Computed values

| Compound | Space group | System | Functional | Remark | Result | expt. |
|---|---|---|---|---|---|---|
| CsP2V | Fd-3m | - | r²SCAN | - | average DOS within approximately ±0.2 eV of the Fermi level 0.433 states/eV per atom | - |
| C2Nb2SiW | P6_3/mmc | - | HSE06 | - | average DOS within approximately ±0.4 eV of the Fermi level 0.442 states/eV per atom; Hill-averaged shear modulus G_H 111.7 GPa; Young's modulus E in the Hill approximation 293.8 GPa; elastic stiffness c11 385.9 GPa; elastic stiffness c12 210.2 GPa; elastic stiffness c13 214.2 GPa | - |
| IrYZn | Cmcm | - | r2SCAN+SOC | - | average DOS within approximately ±0.2 eV of the Fermi level 0.450 states/eV per atom | - |
| tetragonal zircon BiVO4 | I41/amd | -0.8% biaxial strain in the (001) plane | PBEsol | - | average volume per atom 14.1 Å^3/atom | unstrained BiVO4 (I41/amd): volume 14.63 Å³/atom (diffraction) |
| TaAu5 | C2/m | at 12 GPa | EAM (force field) | doubtful: it relaxed to a cell whose proportions differ from the given one's by over 8% | average volume per atom 16.3 Å^3/atom | - |
| Pb4CdS5 | I4 | - | r²SCAN | - | enthalpy of formation -0.69 eV/atom | - |
| BaH2CdO2Cl2 | P3m1 | - | PBEsol | - | enthalpy of formation -1.59 eV/atom | - |
| 2H-S2Sn | P-3m1 | - | r2SCANh | - | calculated direct band gap 2.847 eV | smallest direct gap 2.88 eV (CdI2 type, single crystal, forbidden direct transitions, optical absorption) |
| rhombohedral LiNbO3 | R3c | +2% (0001) biaxial strain, out-of-plane dimension fixed | PBEsol | without LO-TO splitting | top zone-centre optical mode 865 cm-1 | unstrained LiNbO3 (R-3): highest zone-centre phonon 738 cm⁻¹ (powder, Raman scattering) |
| AlCuInLiTe4 | I-4 | - | AM05 | - | calculated direct band gap 1.161 eV | - |
| Hf3PtRh2 | P4/mmm | - | HSE06 | doubtful: it includes the strain energy of another functional's geometry | enthalpy of formation -1.00 eV/atom | - |
| ordered Mg0.75Zn0.25Se | Amm2 | - | HSE06 | - | calculated direct band gap 3.049 eV; hole effective mass (harmonic mean over directions) 0.448 m_0 | - |
| AgGaSe2 | P-4m2 | - | HSE06 | - | average volume per atom 25.0 Å^3/atom | AgGaSe2 (I-42d): volume 24.26 Å³/atom (diffraction) |
| Bi2TaNbO8 | C2 | - | r2SCAN+D3(BJ) | - | hole effective mass (harmonic mean over directions) 0.705 m_0; max. Γ phonon freq. (computed cell) 767.1 cm-1 | - |
| AlAsIn2P2 | P3m1 | - | B1WC | - | calculated direct band gap 1.800 eV | - |
| GaNSc3 | Pm-3m | - | rev-vdW-DF2 | - | enthalpy of formation -1.26 eV/atom | - |
| SSe4TeZn6 | P3m1 | - | Stillinger-Weber (force field) | - | average volume per atom 23.4 Å^3/atom | - |
| AlPd2Y | P6_3/mmc | P = 12 GPa | PET-OMAD-S (machine-learned potential) | - | frequency of the lowest Γ-point optical mode (negative values denote imaginary frequencies) 91.10 cm-1 | - |
| AlLa3Li3Mg2Y3 | Imm2 | - | MACE-MPA-0 (machine-learned potential) | - | incompressibility 32 GPa | - |
| AuFSSr | P4/nmm | - | r2SCAN+SOC | - | hole effective mass (harmonic mean over directions) 0.865 m_0 | - |
| Hg2Cd2SeTe3 | Fmm2 | - | r²SCAN | - | calculated band gap 0.20 eV | - |
| Ag6Ca3Ge2Sr | R3m | - | HSE06 | - | average DOS within approximately ±0.4 eV of the Fermi level 0.325 states/eV per atom | - |
| α-Li2O | - | uniaxially strained by +1.5% along [111] | PBEsol | - | calculated direct band gap 5.242 eV | - |
| At3KNa2 | P-3m1 | - | TM | - | hole effective mass (harmonic mean over directions) 0.716 m_0 | - |